First-principles data

In experiments on MnRuAs (P-62m) at ambient pressure, the volume is 14.76 Å³/atom (diffraction). DFT-PBEsol predicts that MnRuAs [P-62m, no. 189] (at 3 gigapascals) has a volume of 14.0 Å³/atom.
Measurements on unstrained CsMn2P2 (I4/mmm) find a volume of 23.87 Å³/atom (diffraction). PET-OMat-S (machine-learned potential) gives CsMn2P2 [I4/mmm, no. 139] (-1.5% equibiaxial strain in (110)) a volume of 21.1 Å³/atom.
DFT-PBEsol gives ordered Sr2AsCl0.2Br0.8 [R-3m, no. 166] a volume of 31.7 Å³/atom.
MACE-MPA-0 (machine-learned potential) predicts that Zn3Al2Ge3N8 [Pm] (-1.6% uniaxial strain along [100]) has a volume of 12.2 Å³/atom.
DFT-PBE predicts that CsCaBr3 [P63/mmc] has a volume of 40.0 Å³/atom.
DFT-PBEsol gives LaYCu2Sb4 [P4mm, no. 99] (+2.4% equibiaxial strain in (110)) a volume of 23.8 Å³/atom.
Measurements on AlYO3 (P63/mmc) at ambient pressure find a volume of 12.34 Å³/atom (diffraction). PET-OMAD-S+D3(BJ) (machine-learned potential) gives AlYO3 [P3m1, no. 156] (at 4 gigapascals) a volume of 11.0 Å³/atom.
Measurements on Si3N4 (P63/m) find a volume of 10.40 Å³/atom (295 K, diffraction). PW91 gives β-Si3N4 [P63/m, no. 176] a volume of 10.7 Å³/atom.